hexagonal PdLi (space group P-6m2, No. 187), +1.5% biaxial strain in the (10-10) plane
functional: WC+SOC
N(E) within ~0.2 eV of E_F: 0.332 states/eV per atom
average v_F: 7.338 10⁵ m/s

zinc-blende gallium(III) arsenide (space group F-43m, No. 216), +1.5% shear strain between [110] and [001]
functional: PBEsol
remark: without LO-TO splitting
highest phonon wavenumber at q = 0 (without LO–TO splitting): 265 cm⁻¹
experimental value: unstrained GaAs (F-43m): highest zone-centre phonon = 269.1 cm⁻¹ (polycrystal, 295 K, micro-Raman)

hexagonal BiMg (space group P-6m2, No. 187)
functional: r²SCAN
remark: doubtful: it relaxed to a cell whose proportions differ from the given one's by over 8%; without LO-TO splitting
highest phonon wavenumber at q = 0 (without LO–TO splitting): 191 cm⁻¹

monoclinic TaNSe (space group P21/c, No. 14)
functional: PBEsol
N(E) within ~0.4 eV of E_F: 0.143 states/eV per atom